DFT results

compound  space group  case  theory  remark  result  observed
α-MoSi2  -  -  LDA  -  D(E) averaged from about 0.2 eV below to about 0.2 eV above E_F 0.085 states/eV per atom  -
Ba2TiPbO6  Fm-3m, No. 225  -  r2SCAN0  -  calculated bandgap energy 3.62 eV  -
Mg4TiN4  P-43m  -  PET-MAD-S 1.6 (machine-learned potential)  -  longitudinal acoustic velocity (polycrystalline average) 8.934 km/s; polycrystalline transverse sound velocity 5.247 km/s; θ_D from the mean sound velocity 749.2 K  -
CdSnSiGeO7  P1  +2.4% uniaxial strain along [010], other dimensions held  GGA-PBEsol  -  calculated bandgap energy 2.09 eV  -
LiInO2  P4/mmm, No. 123  -  SCAN  doubtful  D(E) averaged from about 0.2 eV below to about 0.2 eV above E_F 0.044 states/eV per atom  -
In2AlP2As  P3m1, No. 156  -  GGA-PBEsol  -  effective mass of electrons 0.06 m_0  -
La2BiAlO6  C2/m, No. 12  -  r²SCAN  -  cell volume per atom 13.7 A^3/atom  -
YScInN3  P3m1, No. 156  -  PBE+rVV10L  -  cell volume per atom 13.0 A^3/atom  -
Sr3HfTiO7  I4mm  -  WC  -  effective mass of electrons 0.64 m_0  -
SnSe  F-43m, No. 216  -  GGA-PBEsol  -  cell volume per atom 36.9 A^3/atom  SnSe (Fm-3m): volume 27.27 Å³/atom (diffraction)
AuAg3In4  P3m1, No. 156  -  GGA-PBEsol  -  cell volume per atom 20.4 A^3/atom  -
Cr2PCl  R3m, No. 160  on the lattice of Mg2PCl  rev-vdW-DF2  -  magnetic moment 2.00 μ_B/atom  -
ZnSnO2  P4mm, No. 99  -  GW (G₀W₀@PBE)  -  calculated direct gap E_g,dir 2.541 eV  -
NiB  P63/mmc, No. 194  +3% biaxial strain in the (0001) plane  GGA-PBEsol  -  cell volume per atom 8.6 A^3/atom  unstrained NiB (Cmcm): volume 8.02 Å³/atom (diffraction)
Sr2NbPbO6  P4/mmm, No. 123  -  GGA-PBE  -  calculated bandgap energy 0.00 eV  -
cubic diamond (C)  -  -  GGA-PBEsol  without LO-TO splitting  highest phonon wavenumber at q = 0 (without LO–TO splitting) 1304 1/cm  highest zone-centre phonon 1331 cm⁻¹ (diamond, Raman)